We ran PBEsol+DMFT on GdPdSn2 (P4/nmm, tetragonal) (remark: 4f levels left out) and found that its calculated electronic band gap is 0.00 eV.
We ran MACE-MPA-0 (machine-learned potential) on Cu4Hg2SnGeTe8 (Amm2, orthorhombic) and found that its atomic volume is 30.6 Å³ per atom.
We ran DFT-PBEsol on Ba2Sr4N3H3 (C2/m, monoclinic) (remark: doubtful) and found that its directional harmonic mean hole mass ⟨1/mh*⟩⁻¹ is 1.471 mₑ.
We ran DFT-HSE06 on Ni3Sn (I4/mmm, tetragonal) and found that its formation energy per atom is -0.16 eV atom⁻¹. Experiment gives Ni3Sn (LT, P63/mmc) a formation enthalpy of -99.6 kJ/mol (298 K, nominal composition Ni0.74Sn0.26, tin solution calorimetry).
We ran optB88-vdW on V2Mn3CoSn2 (R3m) and found that its calculated electronic band gap is 0.00 eV.
When ScAlBr6 (Fm-3m, cubic) (lattice fixed to that of ScGaBr6) is calculated with DFT-PBEsol (remark: doubtful), the directional harmonic mean hole mass ⟨1/mh*⟩⁻¹ is 1.011 mₑ.
When Pb5GeSe3S3 (P4/mmm, tetragonal) (lattice fixed to that of Pb5SnSe3S3) is calculated with DFT-PBEsol, the mean distance to the closest neighbouring atom is 2.911 Å and the mean distance between the germanium site and the 6 closest atoms is 2.914 Å.
We ran PBEsol+D3 on CO2-III (Cmce) (-1.2% uniaxial strain along [100]) and found that its atomic volume is 13.3 Å³ per atom. When unstrained CO2 (Pa-3) is measured, the volume is 14.82 Å³/atom (150 K, diffraction).
We ran DFT (LDA) on 2H-NbS2 (P63/mmc) (started as trigonal prismatic (2H)) and found that its DOS within ~0.2 eV of EF is 0.886 states/eV per atom and its energy relative to the P63/mmc phase is 5.37 meV per atom.
We ran DFT-HSE06 on CaCu2Al (R-3m, rhombohedral) and found that its θD^el is 345.2 K.
We ran PET-OMat-S (machine-learned potential) on Ni2AgCu4 (Imm2, orthorhombic) and found that its lowest q = 0 optical phonon frequency ν_opt (minus sign if imaginary) is 71.39 cm-1.
When UCuP2 (I4/mmm) (+1.5% biaxial strain in the (001) plane) is calculated with PBEsol+SOC (remark: doubtful), the DOS within ~0.2 eV of EF is 1.414 states/eV per atom, the largest local magnetic moment (spin contribution) is 0.927 Bohr magnetons and the maximum on-site orbital magnetic moment (absolute value) is 1.169 Bohr magnetons.
When TaW2C (Cmmm) is calculated with DFT-PBEsol (remark: without LO-TO splitting), the top zone-centre optical mode is 794 cm-1.
We ran DFT-r2SCAN on scheelite-type lutetium orthovanadate and found that its atomic volume is 11.4 Å³ per atom. Experimentally, LuVO4 (I41/amd) has a volume of 12.80 Å³/atom (298 K, diffraction).
When Pt2CoPdNi4Si4 (Amm2, orthorhombic) is calculated with DFT-HSE06, the formation energy per atom is -0.64 eV atom⁻¹.
When TaV2Mo3 (I4/mmm, tetragonal) is calculated with PET-MAD-S 1.6 (machine-learned potential), the atomic volume is 15.4 Å³ per atom.
We ran MACE-MPA-0 (machine-learned potential) on MnSn6 (Cmcm, orthorhombic) and found that its atomic volume is 25.8 Å³ per atom.
When La8O8Te3S (P4/mmm, tetragonal) is calculated with DFT-PBEsol, the ρ_calc is 6.534 g/cm^3, the mean distance to the closest neighbouring atom is 2.583 Å, the a is 5.721 Å, the cell parameter along the c axis is 12.84 Å and the mean distance between the lanthanum site and the 4 closest atoms is 2.356 Å.
When YbIn2O4 (C2/m, monoclinic) is calculated with DFT-PBEsol, the CBM effective mass is 0.20 mₑ.
We ran PET-OMat-S (machine-learned potential) on Co6PdCu (Pmm2, orthorhombic) (remark: without LO-TO splitting) and found that its top zone-centre optical mode is 294 cm-1.
When Nb2RuAl3 (P63/mmc, hexagonal) is calculated with DFT-HSE06, the DOS within ~0.4 eV of EF is 0.494 states/eV per atom.
When Ni4CuSn2Sb (I4/mmm) is calculated with r²SCAN+rVV10, the atomic volume is 16.2 Å³ per atom.
When MnFe8Pt2Ni (Pmm2, orthorhombic) is calculated with DFT-PBEsol (remark: doubtful), the calculated electronic band gap is 0.00 eV.
When KVSe2O8 (C2/m, monoclinic) is calculated with DFT-PBEsol, the largest local magnetic moment (spin contribution) is 1.707 Bohr magnetons.